DFT results

## (001) scheelite-type strontium tungsten oxide surface
DFT (r2SCAN) results
ionisation energy: 7.51 eV

## K2GeTe4 (space group P21/c)
hybrid DFT (HSE06) results
volume: 39.5 Å³/atom
experimental value: volume = 37.42 Å³/atom (diffraction)

## Cs3SbS3 (space group P213), (221) surface
r²SCAN+rVV10 results
surface energy per unit area: 0.31 J m⁻²

## InMg2Pd (space group F-43m, #216)
DFT (r2SCAN) results
√⟨v_F²⟩: 11.98 10⁵ m/s

## P2YbZn2 (space group P-3m1, #164)
Boltzmann equation in r²SCAN results
remark: without scattering by electrons
max/min LTC anisotropy at 300 K (DFT-r2SCAN + BTE): 1.31
lattice thermal conductivity along the least conductive direction at 300 K (BTE, r2SCAN): 5.20 W/(m K)
mean phonon thermal conductivity at 300 K calculated with the r2SCAN functional: 6.29 W/(m K)

## Cu2Li5Ni3O10 (space group P-1, #2)
DFT (r2SCAN) results
calculated bandgap: 0.38 eV

## N5ScTi4 (space group C2/m, #12), spin-orbit: if heavy
r²SCAN with the coupling to phonons results
Sommerfeld coefficient γ (r2SCAN, SOC-corrected where applicable): 13.38 mJ/(mol K²)

## CaZr5O11 (space group Cmcm)
DFT (r2SCAN) results
mass density: 4.52 g/cm3
E_hull (compound itself excluded from the hull): 81 meV atom⁻¹
E_coh: 7.25 eV atom⁻¹

## NaO6Pb3 (space group R3, #146)
r²SCAN, with independent particles results
extinction coefficient k of the film at 248 nm: 0.92
film n at 248 nm: 1.96

## In4S3 (space group Pnnm, #58)
r²SCAN+rVV10 results
largest principal value of the r2SCAN BTE lattice thermal conductivity tensor at 300 K: 1.23 W/(m K)

## Mg2N2Nb (space group P-3m1, #164)
r²SCAN+rVV10 results
shear modulus: 71 GPa
E-modulus: 181 GPa

## HgPd5Zn2 (space group I4/mmm, #139)
Ziman's formula (on r²SCAN's electron-phonon coupling, with PBEsol's spin-orbit correction) results
r2SCAN phonon-limited temperature coefficient of resistivity α at 300 K with any correction for spin-orbit coupling: 0.350 % per K

## (201) Co3Ge2Mn surface (space group Pmma, #51)
DFT (r2SCAN) results
surface energy per unit area: 1.32 J m⁻²

## SrV3O7 (space group Pmmn)
r²SCAN+U, with HSE06's ε∞ results
total (electronic + ionic) dielectric constant: 7.8

## (21-1) CrFeO6Y2 surface (space group P2_1/c, #14)
r²SCAN+U results
surface energy per unit area: 1.50 J m⁻²

## InTa3O9 (space group P21/m)
DD-r²SCANH with spin-orbit coupling results
calculated bandgap: 5.12 eV

## (100) In3Se4 surface (space group Fd-3m, #227)
r²SCAN+rVV10 results
surface energy per unit area: 0.35 J m⁻²

## As3In5Se3 (space group Cm, #8)
G0W0@r²SCAN (with r²SCAN's spin-orbit coupling added) results
calculated min. direct gap (G0W0, incl. SOC): 1.00 eV
calculated ΔEg (direct minus fundamental, SOC-corrected G0W0): 0.00 eV

## Mg2ScZn (space group I4/mmm, #139)
phonons alone in PBEsol, at 300 K results
300 K mean free path of conduction electrons: 12.8 nm

## Ba2Hf7O16 (space group R-3, #148)
DFT (r2SCAN) results
B0: 197 GPa

## N5Y4Zr (space group C2/m, #12), spin-orbit: if heavy
phonons alone in r²SCAN, at 300 K results
ρph(300 K): 19.99 uOhm cm
r2SCAN electron mean free path at 300 K, including any spin-orbit correction: 12.7 nm

## Al2GaP3 (space group Imm2, #44), temperature: 300, grain: 20
DFT (r2SCAN) results
κph ∥ c (300 K, BTE, r2SCAN): 41.18 W/(m K)

## Al3N4Sc (space group Pmn2_1, #31)
r²SCAN with independent particles and HSE06's gap results
constringence: 32.4
spread in the absorption edge across light polarizations: 0.31 eV
high-frequency dielectric constant ε∞ in the independent-particle approximation: 4.51
maximum theoretical power conversion efficiency (PCE) of a solar absorber layer 500 nm thick: 0.0 %
α at λ = 589 nm: 0.00 per μm

## GaSiO3 (space group C2/c)
r²SCANh results
remark: without LO-TO splitting
highest-frequency Γ mode without LO–TO splitting: 1133 cm-1

## In2Se2S (space group I41md)
DFT (r2SCAN) results
r2SCAN λep at a hole doping of 0.1 h⁺/atom: 0.54
ω_log (r2SCAN, 0.1 holes/atom): 3.6 meV
r2SCAN-based critical temperature for superconductivity in anisotropic theory under p-type doping of 0.1 holes per atom: 0.5 K
r2SCAN superconducting transition temperature at a doping of 0.1 holes per atom: 0.5 K

## HgO6SnTe (space group P-31c, #163)
DFT (r2SCAN) results
net magnetization: 0.00 μB per atom

## wurtzite GaSb (space group P63mc), (11-20) surface
DFT (r2SCAN) results
surface energy per unit area: 0.49 J m⁻²

## CoTiO3 (space group R-3), (10-17) surface
DFT (r2SCAN) results
surface energy per unit area: 0.98 J m⁻²

## CuMgO4V (space group Cmcm, #63)
r²SCAN+U results
net magnetization: 0.00 μB per atom

## InKTe2 (space group I4/mcm, #140)
DFT (r2SCAN) results
κph,a (300 K, r2SCAN BTE): 0.75 W/(m K)
κL along b at 300 K (r2SCAN, phonon BTE): 0.75 W/(m K)
κph ∥ c (300 K, BTE, r2SCAN): 2.60 W/(m K)
phonon mean free path at 50% cumulative lattice thermal conductivity at 300 K (BTE, r2SCAN): 16.1 nm
lattice contribution to the thermal conductivity at 300 K (directional average, single isotope per element, r2SCAN + BTE): 1.38 W/(m K)
four-phonon contribution to the total scattering rate of heat-carrying phonons at 300 K (BTE, r2SCAN): 16.3 %

## (001) Fe2GeO5 surface (space group P-1, #2)
r²SCAN+U results
surface energy per unit area: 0.88 J m⁻²

## AgS2Ta (space group P6_3/mmc, #194)
r²SCAN+rVV10 results
mass density: 7.86 g/cm3
E_hull (compound itself excluded from the hull): 18 meV atom⁻¹
E_coh: 5.32 eV atom⁻¹
density of states at the Fermi level: 0.14 per eV per atom